In experiments on Cs2S5 (P212121), the volume is 31.99 Å³/atom (diffraction). Within DFT (LDA), Cs2S5 (space group No. 12) is found to have a volume of 27.1 Å³ per atom.

La2NiLiSn4 (space group No. 38) was studied in DFT-PBEsol, where its calculated band gap equals 0.00 eV.

Heusler LuNi2Sn (using the UNi2Sn cell parameters) was studied in DFT-PBEsol, where its bulk modulus equals 115 GPa.

Within DFT (r2SCAN), PbCaSn2O6 (space group P4/mmm) is found to have a formation energy of -1.97 eV per atom.